Computed values

## WMo$_3$N$_4$ in P3m1, P3m1 ordering, 12% unlike pairs
PBE results
remark: doubtful: it includes the strain energy of another functional's geometry
energy relative to the P-6m2 order: -25.33 meV/atom

## In2GaAlO4 in P-3m1
PBE+D3(BJ) results
volume: 12.5 Å³ per atom

## BaSrNb$_2$O$_6$ in P4/mmm
SevenNet-l3i5 (machine-learned potential) results
volume: 14.0 Å³ per atom

## β-tetraphosphorus pentasulfide
PBEsol+D3(BJ) results
remark: doubtful
hole mass (harmonic mean over directions): 1.958 m_e

## Sb$_2$SeTe$_2$, two-dimensional crystal, biaxial in-plane strain ε = +2.25%
LDA results
remark: doubtful
electron affinity: 5.11 eV

## W$_7$Nb in C2/m
GFN1-xTB (tight binding) results
volume: 16.7 Å³ per atom

## AuPdSn$_2$ in P-3m1
PBE results
lowest optical phonon at the zone centre (negative if imaginary): 66.73 cm⁻¹

## In$_2$GaAlO$_6$ in Cm, uniaxial strain ∥ [010]: +1.5%
LDA results
longest distance from O to its first shell of neighbours: 2.172 Å
mean transverse strain: -0.222 %

## Mg$_2$CdZn$_3$O$_6$ in R3, uniaxial strain ∥ [0001]: +1.2%
PBEsol results
lowest optical phonon at the zone centre (negative if imaginary): 79.26 cm⁻¹

## TiNbNi4 in F-43m
MACE-MPA-0 (machine-learned potential) results
volume: 12.9 Å³ per atom

## HgZn$_2$In in F-43m
PBE results
calculated band gap: 0.00 eV

## YScSi in I4/mmm
PET-OMat-S (machine-learned potential) results
volume: 22.8 Å³ per atom

## GeSiN$_2$O in P1, P1 ordering, 71% unlike pairs
r²SCAN+D3(BJ) results
calculated band gap: 4.40 eV

## BaCaOSe in P4/mmm, 3 GPa
GLLB-SC results
electron effective mass: 0.42 electron masses

## BaAlSi in P-6m2, (0001) plane strained biaxially by -1%
PET-OMAD-S (machine-learned potential) results
volume: 26.5 Å³ per atom

## Li$_3$AlAs$_2$Mo$_2$O$_{14}$ in P-1
PBE results
lattice constant a: 5.258 Å
lattice constant b: 5.483 Å
lattice constant c: 9.589 Å
density: 3.992 g/cm³
mean distance to the nearest neighbour: 1.800 Å
shortest distance from Li to its first shell of neighbours: 2.058 Å
measured: a = 5.213, b = 5.426, c = 9.474 Å (single crystal, 298 K, single-crystal X-ray diffraction, on the paper's own axes)

## TiWCN in R3m
PW91 results
elastic Debye temperature: 609.6 K

## GaAl$_6$As$_6$Sb in R3m
PBEsol results
calculated smallest direct gap: 0.163 eV

## MnZnF4 in I41/a
PBE results
remark: not the ground state
electron effective mass: 0.46 electron masses

## HfZr$_2$Al in Fm-3m
PBE results
remark: without LO-TO splitting
highest zone-center phonon: 243 cm⁻¹

## In3GaN4 in P63mc
SCAN results
calculated band gap: 0.22 eV

## Sr$_2$SnZrO$_6$ in Amm2, 2 GPa
PBE results
remark: doubtful
hole mass (harmonic mean over directions): 1.354 m_e

## LaBi$_2$FeO$_6$ in R3
PET-OMat-S (machine-learned potential) results
lowest optical phonon at the zone centre (negative if imaginary): 75.45 cm⁻¹

## Y$_4$As$_2$Te$_3$ in P-6m2
PET-MAD-S 1.6+D3(BJ) (machine-learned potential) results
formation energy: -1.18 eV per atom